Computed values

At the DFT-PBEsol level, a (10-10)-oriented surface of Y3PtAl3Si2 (P-62m) (film thickness 17.8 Å) shows a WF of 3.0 eV.
At the DFT (r2SCAN) level, a (101)-oriented surface of Ca4SnP (P4/mmm) (film thickness 8.2 Å) shows an E_surf of 0.5 J m-2.
At the DFT (r2SCAN) level, SrSn4 (C2/c) shows a density of states within about 0.4 eV of the Fermi energy of 0.449 states/eV per atom.
Experimentally, undoped HgTe (F-43m) has a band gap of 0 eV (a semimetal, at an unstated temperature). At the hybrid DFT (HSE06) level, vanadium replacing mercury in HgTe (mercury telluride) (P3221) (site fraction 1/12) shows a calculated maximum gap around the Fermi energy of 1.093 eV, a calculated ε(lowest unoccupied) − ε(highest occupied) of 1.093 eV, a total spin moment per cell of 3 Bohr magnetons and a highest spin moment of any atom of 2.648 Bohr magnetons.
According to SCAN+rVV10, a (010)-oriented surface of Zr2RhAu6 (C2/m) (film thickness 7.7 Å) (remark: doubtful: it includes the strain energy of another functional's geometry) has an E_surf of 1.9 J m-2.
According to MACE-MPA-0 (machine-learned potential), Y4Cu3Zn (P4/mmm) has an average volume per atom of 22 Å³ per atom.
At the DFT (r2SCAN) level, the (11-20) surface of Mg4Ir2GeSi (P-6m2) (4.2 Å film) shows a density of states within about 0.2 eV of the Fermi energy of 0.660 states/eV per atom.
According to HISS, Hf substituting for Lu in LuAuAl (P31m) (1 in 9) has a density of states within about 0.4 eV of the Fermi energy of 0.345 states/eV per atom.